Simulation summary

monoclinic AuBrI3Tl (Cc) by r2SCAN+rVV10 => CBM effective mass 0.43 m_0
orthorhombic GaIn4P4Sb (Imm2) by r2SCAN+SOC => formation energy -0.32 eV atom⁻¹
rhombohedral B2S6SnTi (R-3), under biaxial strain of -0.5% in the (0001) plane by hybrid DFT (HSE06) => volume per atom 20.2 Å3/atom
monoclinic Nb10PbSn (C2/m), uniaxial strain ∥ [100]: -2.25% by hybrid DFT (HSE06) => mean density of states in a window of roughly ±0.4 eV centred on EF 0.632 states/eV per atom, strain energy Es 4.143 meV/atom, uniaxial tensile stress (negative in compression) -3.025 GPa
SrCrF6 (R-3m) by SOGGA11 => formation energy -2.87 eV atom⁻¹
trigonal Al2GaP3 (P3m1), pressurized to 2 GPa by DFT (PBEsol) => volume per atom 19.9 Å3/atom
orthorhombic Cu2S3Si (Imm2), (010)-plane biaxial strain: -2.25%, cell clamped out of plane by hybrid DFT (HSE06) => mean nearest-neighbor separation 2.162 Å, shortest center-to-vertex distance in the Si coordination polyhedron 2.073 Å, maximum distance from Si to its first-shell neighbors 2.224 Å
L12 GeMn3, (001)-plane biaxial strain: +2%, cell clamped out of plane by hybrid DFT (HSE06) => mean density of states in a window of roughly ±0.2 eV centred on EF 0.559 states/eV per atom, spin polarization P close to the Fermi level -51.35 %, maximum site-projected spin moment 4.392 μB; vs measured: unstrained GeMn3 (Pm-3m): ordered moment = 0.87 μB (powder, for Mn, saturation magnetisation per Mn)
La2TiInO6 (R-3) by DFT (r2SCAN) => magnetization M 0.10 μ_B/atom
hexagonal AsHf4N2Te (P-6m2), lattice parameters set to Hf4C2AsTe values by WC => mean density of states in a window of roughly ±0.2 eV centred on EF 0.413 states/eV per atom
orthorhombic AlIn4P5 (Imm2) by DFT-LDA => directional harmonic mean hole mass ⟨1/mh*⟩⁻¹ 0.200 m_0
tetragonal Mn2MoPt (P4/mmm), lattice parameters set to CrMn2Pt values by PBEsol+DMFT => maximum PM-phase persistent d-shell moment 0.904 μB, largest instantaneous d-shell magnetic moment 2.194 μB, quasiparticle mass enhancement 2.078
monoclinic NbSe4Ti (P2/m) by DFT-LDA => volume per atom 20.0 Å3/atom
orthorhombic Ru2Ta (Cmmm) by DFT-LDA => volume per atom 14.5 Å3/atom
orthorhombic AlGa5P4Sb2 (Pmm2) by DFT-LDA => volume per atom 22.2 Å3/atom
CsSnH (P21/m) by PBEsol+SOC => formation energy -0.25 eV atom⁻¹
orthorhombic AlAs2In4P3 (Imm2) by DFT (PBEsol) (remark: without LO-TO splitting) => highest phonon wavenumber at q = 0 (without LO–TO splitting) 383 cm^-1
cubic SnSr2 (Fm-3m) by PET-OMat-S (machine-learned potential) => lowest Γ-point phonon frequency excluding acoustic modes (imaginary reported as negative) 105.2 cm^-1, mean phonon thermal conductivity κph at a temperature of 300 K 3.359 W/(m K), κl,avg (300 K, no isotope scattering) 3.430 W/(m K)
AlSiP (P3m1), -4.5% biaxial strain in the (0001) plane by B3LYP => theoretical Eg 1.85 eV
orthorhombic AlGaSb2 (Pmc2_1) by PET-MAD-S 1.6+D3(BJ) (machine-learned potential) => GH 28.76 GPa, VRH Young's modulus 72.94 GPa, Poisson's ratio (Hill) 0.268, estimated Vickers hardness (empirical correlation) 4.343 GPa, longitudinal wave velocity of the polycrystalline aggregate 4.299 km/s, transverse acoustic velocity vT in polycrystalline form 2.420 km/s; vs measured: Al0.5Ga0.5Sb (alloy, F-43m): Knoop hardness = 335 kgf/mm² (polycrystal)
α-GaLiO2 by hybrid DFT (HSE06) => theoretical Eg 5.95 eV; vs measured: GaLiO2 (Pna21): band gap = 5.2 eV
hexagonal GaInO3, under biaxial strain of +1.6% in the (11-20) plane by optPBE-vdW => strain energy Es 4.516 meV/atom, average in-plane stress (σxx + σyy)/2 (tensile > 0) 3.971 GPa
rhombohedral Ba2GePd (R3m) by HSE12 => volume per atom 40.4 Å3/atom
monoclinic Br4GeK2 (C2/m) by DFT (PBEsol) (remark: doubtful) => CBM effective mass 0.54 m_0